Computed values

Crystal & Space group & Case & observed & Functional & Remark & Result \\
\hline
Sn2Ge5Si & Pmm2 & - & - & PBEsol0 & - & calculated largest energy gap near the Fermi level 0.697 eV; calculated E$_{gap}$ (HOMO-LUMO) 0.697 eV \\
trigonal InAl$_{2}$Si$_{3}$C$_{3}$N$_{3}$ & P31m, No. 157 & - & - & PBE0 & - & excess enthalpy over a mechanical mixture of P3m1 AlSiCN and P3m1 InSiCN -15.87 meV/atom \\
trigonal IrNaS$_{2}$ & P$\bar{3}$m1, No. 164 & (10$\bar{1}$0) slab, 9.4 Å film & - & HSEsol & doubtful: it includes the strain energy of another functional's geometry & surface energy γ 1.04 J/m² \\
La3Pd2CuIn3 & P-62m & - & - & r²SCAN+SOC & - & density of states within about 0.2 eV of the Fermi energy 0.628 states/eV per atom \\
tetragonal AlAg$_{2}$ & P4/nmm, No. 129 & Pt on the Ag site (Pt$_\text{Ag}$) (next to 12 Ag), 1 in 16 & - & r²SCAN+SOC & doubtful & density of states within about 0.4 eV of the Fermi energy 0.359 states/eV per atom \\
Hf5PtZn4 & P4/mmm & (101) surface, 9.7 Å film & - & HSE & - & calculated electronic band gap 0.00 eV \\
rhombohedral RhIr & R$\bar{3}$m, No. 166 & Co on the Ir site (Co$_\text{Ir}$), 1 in 16 & - & MACE-MPA-0 (machine-learned potential) & - & energy of substitution 0.15 eV \\
trigonal ZnCd$_{2}$SSe$_{2}$ & P3m1, No. 156 & Hg on the Zn site (Hg$_\text{Zn}$), 1 in 4 & - & r²SCAN & - & cell parameter a 4.192 Å; c 10.29 Å; mean distance between the dopant and its 4 nearest neighbours 2.649 Å; relative change in volume per atom 2.106 % \\
Sb2AsS2 & C2/m & Pb substituting for As, 1 in 6 & - & r²SCAN+rVV10 & doubtful: it includes the strain energy of another functional's geometry & energy of substitution 0.93 eV \\
tetragonal Cr$_{2}$MoW$_{3}$ & P4/mmm, No. 123 & (110) slab, 8.6 Å film & - & DFT-LDA & doubtful: it includes the strain energy of another functional's geometry & surface energy γ 3.47 J/m² \\
monoclinic Ta$_{4}$Hf$_{3}$C$_{7}$ & C2/m, No. 12 & neutral C-site vacancy (V$_\text{C}$) (site 1 of 4), 42-atom cell, from the pure elements & - & r²SCAN+SOC & doubtful: it includes the strain energy of another functional's geometry & formation energy E$_{f}$ 1.04 eV \\
CaAu2Si2 & I4/mmm & (100) surface, 10.8 Å film & - & TM & - & density of states within about 0.2 eV of the Fermi energy 0.404 states/eV per atom \\
monoclinic La$_{4}$SbTe$_{3}$ & C2/m, No. 12 & - & - & GGA-PBEsol & - & density of states within about 0.4 eV of the Fermi energy 0.605 states/eV per atom \\
θ-TaN & P-6m2 & - & volume = 10.78 Å³/atom (diffraction) & SevenNet-0 (machine-learned potential) & - & average volume per atom 10.9 Å3/atom \\
rhombohedral Au$_{3}$RhCa$_{4}$ & R$\bar{3}$m, No. 166 & neutral Rh-on-Au antisite defect (Rh$_\text{Au}$) (14-fold site), 32-atom cell, from the pure elements & - & HSE & doubtful: it includes the strain energy of another functional's geometry & formation energy E$_{f}$ 0.45 eV \\
orthorhombic TiZrHf$_{2}$Ge$_{4}$O$_{16}$ & Pmm2, No. 25 & - & - & DFT-LDA & doubtful: it includes the strain energy of another functional's geometry & excess enthalpy over a mechanical mixture of Imm2 HfTiGe$_{2}$O$_{8}$ and Imm2 HfZrGe$_{2}$O$_{8}$ 5.316 meV/atom \\
tetragonal Zn$_{2}$Au$_{3}$Ti & P4/mmm, No. 123 & - & - & HSE & - & net spin moment 0.22 μ_B/atom \\
tetragonal Zn$_{3}$AuPt$_{2}$ & P4/mmm, No. 123 & (110) slab, 4.0 Å film & - & r²SCAN+SOC & - & density of states within about 0.2 eV of the Fermi energy 0.413 states/eV per atom \\
rock-salt NbC & Fm-3m & Sc substituting for Nb, 1 in 16 & - & GGA-PBEsol & doubtful & energy of substitution -0.43 eV \\
SrBiO3 & R3 & - & - & HSE & - & calculated largest energy gap near the Fermi level 2.861 eV; calculated E$_{gap}$ (HOMO-LUMO) 2.861 eV \\
monoclinic Cu$_{2}$B$_{2}$S$_{3}$Se & C2, No. 5 & - & - & optPBE-vdW & - & calculated largest energy gap near the Fermi level 1.673 eV; calculated E$_{gap}$ (HOMO-LUMO) 1.673 eV \\
Fe7Ir & I4/mmm & - & - & PBEsol+DMFT & - & maximum dynamically screened moment of a d shell in the paramagnetic state 2.212 μ_B; maximum instantaneous local moment of a d shell 2.574 μ_B \\
tetragonal Sn$_{2}$MoNb$_{5}$ & P$\bar{4}$m2, No. 115 & - & - & r²SCAN+D3(BJ)-ATM & - & E$_{form}$ -0.23 eV/atom \\
hexagonal SnZnNi$_{6}$ & P$\bar{6}$m2, No. 187 & neutral Zn-on-Ni antisite defect (Zn$_\text{Ni}$) (site 1 of 2), 24-atom cell & - & HSE & - & density of states within about 0.4 eV of the Fermi energy 0.294 states/eV per atom; highest spin magnetic moment among all atomic sites 0.789 μ_B \\
tetragonal Pt$_{8}$Hf & I4/mmm, No. 139 & neutral O in an interstitial position (O$_\text{i}$), 27-atom cell, Pt-rich & - & HSE & doubtful: it includes the strain energy of another functional's geometry & formation energy E$_{f}$ 2.14 eV \\
PtAu3In2 & C2/m & (100) surface, 19.0 Å film & - & GGA-PBEsol & - & work function φ 4.55 eV \\
monoclinic WTa$_{2}$Ge$_{3}$Si$_{3}$ & C2, No. 5 & Hf on the Ta site (Hf$_\text{Ta}$), 1 in 6 & - & MS-B86bl & - & density of states within about 0.4 eV of the Fermi energy 0.297 states/eV per atom \\
trigonal BiHgCsF$_{6}$ & P312, No. 149 & (11$\bar{2}$0) slab, 9.4 Å film & - & HSE12+SOC & doubtful: it includes the strain energy of another functional's geometry & surface energy γ 0.13 J/m² \\
monoclinic CaV$_{2}$O$_{6}$ (calcium metavanadate) & C2/c, No. 15 & (110) slab, 14.0 Å film & - & r²SCAN & - & surface energy γ 0.45 J/m² \\
monoclinic HgAgRbSe$_{2}$ & C2/m, No. 12 & - & - & HSEsol & - & calculated largest energy gap near the Fermi level 0.727 eV; calculated E$_{gap}$ (HOMO-LUMO) 0.727 eV \\
rhombohedral Mo$_{5}$Ti$_{2}$ & R$\bar{3}$m, No. 166 & - & - & vdW-DF3-opt2 & - & density of states within about 0.4 eV of the Fermi energy 0.792 states/eV per atom \\
tetragonal Ru$_{2}$Ti$_{3}$ & P4/mmm, No. 123 & (110) slab, 8.6 Å film & - & r²SCAN+D3(BJ)-ATM & doubtful: it includes the strain energy of another functional's geometry & surface energy γ 2.73 J/m² \\